Computed values

| Compound | Symmetry | Case | Method | Result | experiment |
|---|---|---|---|---|---|
| SrCuSF | P4/nmm | -1.2% uniaxial strain parallel to [001] | HSE06 | a 3.972 angstrom; unit-cell parameter c 8.584 angstrom; D_calc 4.959 g/cm3; mean NN distance 2.442 angstrom; d_min(Cu–first shell) 2.424 angstrom; longest center-to-vertex distance in the Cu coordination polyhedron 2.424 angstrom | unstrained SrCuSF (P4/nmm): a = 3.956, c = 8.659 Å (diffraction) |
| In2Ga2BAs5 | Cm | +2% uniaxial strain along [100] | HSE06 | a 13.51 angstrom; b-axis lattice constant 3.970 angstrom; unit-cell parameter c 9.857 angstrom; D_calc 5.441 g/cm3; mean NN distance 2.356 angstrom; d_min(In–first shell) 2.576 angstrom | - |
| C20H8Cl4N2 | P2_1/c | at a pressure of 4 GPa | r2SCAN+D3(BJ) | a 3.534 angstrom; b-axis lattice constant 11.64 angstrom; unit-cell parameter c 16.34 angstrom; D_calc 2.083 g/cm3; mean NN distance 1.269 angstrom; d_min(Cl–first shell) 1.706 angstrom | - |
| ordered TiSe2.5S0.5 | Pm | - | r2SCAN+D3(BJ) | a 5.248 angstrom; b-axis lattice constant 3.527 angstrom; unit-cell parameter c 9.155 angstrom; D_calc 5.169 g/cm3; mean NN distance 2.407 angstrom; ∠(a, c) of the conventional cell 97.76 deg | - |
| Pd5Bi | Cmme | +0.75% uniaxial strain parallel to [100] | r²SCAN | a 5.775 angstrom; b-axis lattice constant 7.854 angstrom; unit-cell parameter c 8.680 angstrom; D_calc 12.50 g/cm3; mean NN distance 2.803 angstrom; d_min(Pd–first shell) 2.784 angstrom | - |
| Al6PAs5 | R3 | - | HSE06 | a 6.894 angstrom; unit-cell parameter c 19.63 angstrom; D_calc 3.500 g/cm3; mean NN distance 2.422 angstrom | - |
| Ba2Cu2BiAs | P-6m2 | at a pressure of 1 GPa | r²SCAN | a 9.011 angstrom; unit-cell parameter c 9.363 angstrom; D_calc 6.917 g/cm3; mean NN distance 2.824 angstrom; d_min(Cu–first shell) 2.421 angstrom; longest center-to-vertex distance in the Cu coordination polyhedron 2.752 angstrom | - |
| Ge3Sc2Se3Te3 | R3m | at a pressure of 1 GPa | r2SCAN+rVV10 | a 3.931 angstrom; unit-cell parameter c 63.11 angstrom; D_calc 5.472 g/cm3; mean NN distance 2.708 angstrom; d_min(Sc–first shell) 2.645 angstrom; longest center-to-vertex distance in the Sc coordination polyhedron 2.965 angstrom | - |